DFT results

| Crystal | Symmetry | Functional | Remark | Result | lab value |
|---|---|---|---|---|---|
| Cd2ZnS3 | Cmc21 | HSE06 | - | theoretical smallest direct band-gap energy Eg,dir 2.48 eV; density ρ 4.55 g/cc; formation energy ΔEcp relative to the most competing phases 5 meV atom⁻¹ | - |
| Sb5O7I | Pnn2 | HSE06 | - | theoretical smallest direct band-gap energy Eg,dir 3.61 eV; theoretical Eg (with SOC) 3.36 eV; density ρ 5.22 g/cc; formation energy ΔEcp relative to the most competing phases 11 meV atom⁻¹ | Sb5O7I (2MC, P21/c): optical gap 3.3 eV (single crystal, 298 K, optical absorption edge); Sb5O7I (phase not stated): density 5.55 g/cm³ |
| Mg5BaO6 | C2/m | HSE06 | - | theoretical smallest direct band-gap energy Eg,dir 5.27 eV | - |
| Cd2HgO3 | R-3m | HSE06 | - | theoretical smallest direct band-gap energy Eg,dir 1.54 eV; density ρ 8.62 g/cc; formation energy ΔEcp relative to the most competing phases 11 meV atom⁻¹ | - |
| PtNiF6 | R-3 | HSE06 | - | theoretical smallest direct band-gap energy Eg,dir 4.31 eV | - |
| ReSc6O12 | R-3 | r2SCAN | - | theoretical smallest direct band-gap energy Eg,dir 0.45 eV | - |
| AgZn3InS5 | P1 | HSE06 | - | theoretical smallest direct band-gap energy Eg,dir 2.41 eV | - |
| ZnSb4O9 | P2/c | HSE06 | - | theoretical smallest direct band-gap energy Eg,dir 3.70 eV | - |
| ordered Cd0.25Zn0.75O | P-43m | HSE06 | - | theoretical smallest direct band-gap energy Eg,dir 1.92 eV | Cd0.25Zn0.75O (alloy, P63mc): band gap 2.46 eV (film, near-band-edge luminescence) |
| FeMnY2O6 | P2_1/c | r2SCAN+U | - | theoretical smallest direct band-gap energy Eg,dir 1.28 eV | - |
| ScEr3S6 | P2_1/m | HSE06 | 4f levels left out | theoretical smallest direct band-gap energy Eg,dir 1.78 eV | - |
| MnK2Se2 | Ibam | HSE06 | - | theoretical smallest direct band-gap energy Eg,dir 3.33 eV; theoretical Eg (with SOC) 3.17 eV | - |
| PbTa2O6 | C2/c | HSE06 | - | theoretical smallest direct band-gap energy Eg,dir 4.49 eV; theoretical Eg (with SOC) 4.40 eV; density ρ 9.28 g/cc; formation energy ΔEcp relative to the most competing phases 12 meV atom⁻¹ | - |
| Zr3GeO8 | I-42m | HSE06 | - | theoretical smallest direct band-gap energy Eg,dir 5.94 eV | - |
| La3Au3Bi4 | I-43d | HSE06 | - | theoretical smallest direct band-gap energy Eg,dir 0.79 eV; density ρ 11.02 g/cc; formation energy ΔEcp relative to the most competing phases -74 meV atom⁻¹ | - |
| Ca5Sb2Te2 | Cmce | HSE06 | - | theoretical smallest direct band-gap energy Eg,dir 1.31 eV; theoretical Eg (with SOC) 1.13 eV | - |
| AuLaO3 | Pbcm | HSE06 | - | theoretical smallest direct band-gap energy Eg,dir 3.51 eV | - |
| LuRbO2 | R-3m | HSE06 | - | theoretical smallest direct band-gap energy Eg,dir 5.16 eV | - |
| V4Ba3O13 | C2/c | HSE06 | - | theoretical smallest direct band-gap energy Eg,dir 4.62 eV | - |
| AlCdCuTe3 | Cc | HSE06 | - | theoretical smallest direct band-gap energy Eg,dir 1.73 eV; theoretical Eg (with SOC) 1.53 eV | - |
| ordered Cd0.25Zn0.75S | I-42m | r2SCAN | - | theoretical smallest direct band-gap energy Eg,dir 2.30 eV | Cd0.25Zn0.75S (alloy, P63mc): band gap 3.2 eV (film, optical absorption) |
| TiSc2O5 | Cmcm | HSE06 | - | theoretical smallest direct band-gap energy Eg,dir 5.01 eV | - |
| CuBeGaSe3 | Cm | r2SCAN | - | theoretical smallest direct band-gap energy Eg,dir 1.04 eV | - |
| Ga2SbAs | I-42d | HSEsol | - | theoretical smallest direct band-gap energy Eg,dir 1.08 eV; theoretical Eg (with SOC) 0.91 eV; density ρ 5.58 g/cc; formation energy ΔEcp relative to the most competing phases 17 meV atom⁻¹ | GaAs0.5Sb0.5 (alloy, F-43m): band gap 0.81 eV |
| PbTlPS4 | Pnma | HSE06 | - | theoretical smallest direct band-gap energy Eg,dir 2.76 eV | - |
| GaCl2 | Pnna | HSE06 | - | theoretical smallest direct band-gap energy Eg,dir 5.31 eV; density ρ 2.54 g/cc; formation energy ΔEcp relative to the most competing phases 14 meV atom⁻¹ | density 2.74 g/cm³ (orthorhombic, 298 K) |
| GaZnAsS | R3m | r2SCAN+rVV10 | - | theoretical smallest direct band-gap energy Eg,dir 1.51 eV | - |
| ZnGdRbO3 | Cmcm | HSE06 | - | theoretical smallest direct band-gap energy Eg,dir 4.40 eV; theoretical Eg (with SOC) 4.23 eV | - |
| double perovskite OsPr2LiO6 | - | HSE06 | 4f levels left out | theoretical smallest direct band-gap energy Eg,dir 2.41 eV | - |
| Ba2AsI | R-3m | HSE06 | - | theoretical smallest direct band-gap energy Eg,dir 1.81 eV | - |
| AgAl5S8 | F-43m | HSE06 | - | theoretical smallest direct band-gap energy Eg,dir 2.43 eV | - |
| Li2BeSiO4 | Pc | HSE06 | - | theoretical smallest direct band-gap energy Eg,dir 8.32 eV | - |